Benchmark for LiSrNiF6 (P-31c)

Lattice constant c. Calculations give 10.44 Å with PBE+U. Measurements give 10.341 Å (LiCaAlF6 type).

Lattice constant a. Calculations give 5.225 Å with PBE+U. Experiment gives 5.124 Å (LiCaAlF6 type) and 5.124 Å (Guinier-de Wolff X-ray powder diffraction).